First-principles data

PBE+D3(BJ) gives MoTeSe in R3m ((0001)-plane biaxial strain: +1%) a calculated band gap of 0.52 eV.
GGA-PBEsol gives Ta3SbS10 in P4mm an atomic volume of 37.4 Å³/atom.
HSE gives zinc-blende CdTe in F-43m (under uniaxial strain of +1.2% in the [111] direction) a calculated band gap of 1.24 eV. In the lab, unstrained CdTe (F-43m) shows a band gap of 1.47 eV (direct).
GGA-PBE predicts that ZrHfO4 in P-4m2 (under uniaxial strain of -1% in the [001] direction) has an energy difference ΔE with respect to the unstrained lattice of 1.046 meV per atom and a uniaxial stress σ (positive in tension) of -2.754 GPa.
GGA-PBEsol gives AlBN2 in P3m1 (at 4 GPa) a static dielectric constant κ of 10.1.
optB88-vdW gives ZnPb2F6 in I4/mmm (pressurized to 2.5 GPa) an effective mass of electrons of 0.93 m_0.
BLYP gives RbZn2AsSe in I-4m2 (remark: doubtful: the gap is so narrow that the bands may be crossed or inverted) a calculated band gap of 0.03 eV.
GLLB-SC gives GaAl5As6 in Cm a hole effective mass mh* harmonically averaged over directions of 0.254 m_0.
GGA-PBE gives Ga6Cr2V3 in Pmmn a formation energy per atom of -0.08 eV per atom.
GGA-PBE gives hexagonal-diamond Ge an arithmetic mean of the Voigt and Reuss shear moduli of 43.36 GPa, a Young's modulus E in the Hill approximation of 104.9 GPa and an energy relative to the diamond cubic phase of 16.42 meV per atom. As measured, Ge (Fd-3m) has a shear modulus of 54.8 GPa and a Young's modulus of 132 GPa.
AM05 gives ZrMoCS in P-6m2 (-0.5% biaxial strain in the (0001) plane) a calculated band gap of 0.00 eV.
PET-OMAD-S (machine-learned potential) gives WNbGeSi3 in Amm2 (remark: without LO-TO splitting) a highest optical phonon frequency at Γ of 356 cm^-1.
GGA-PBE gives wurtzite InN in P63mc an elastic constant C44 of 46.76 GPa, a Hill-averaged Poisson ratio of 0.309, an empirical Vickers hardness estimate of 7.987 GPa, an isotropic aggregate VP of 5.371 km s⁻¹, an isotropic aggregate VS of 2.821 km s⁻¹ and a ΘD (elastic) of 372.0 K. Experiment gives InN (P63mc) a Vickers hardness of 11.2 GPa and a Debye temperature of 660 K (wurtzite, calorimetric, calorimetry). Experiment gives InN (P63mc) a C44 of 55 GPa (film, grazing-incidence inelastic x-ray scattering).
MACE-MPA-0+D3(BJ) (machine-learned potential) gives ZrPbSr2O6 in P4/mmm (pressurized to 4.5 GPa) an atomic volume of 14.5 Å³/atom.
rVV10 gives AlPAs2 in P-3m1 a DOS near EF (about ±0.2 eV) of 0.242 states/eV per atom.
r²SCAN predicts that TaTi2ZrSi8 in C222 has a unit cell dimension a of 4.879 angstrom, a b of 8.646 angstrom, a c of 8.404 angstrom, a volumetric mass density of 5.551 g/cm3 and an average nearest-neighbor distance ⟨dNN⟩ of 2.562 angstrom.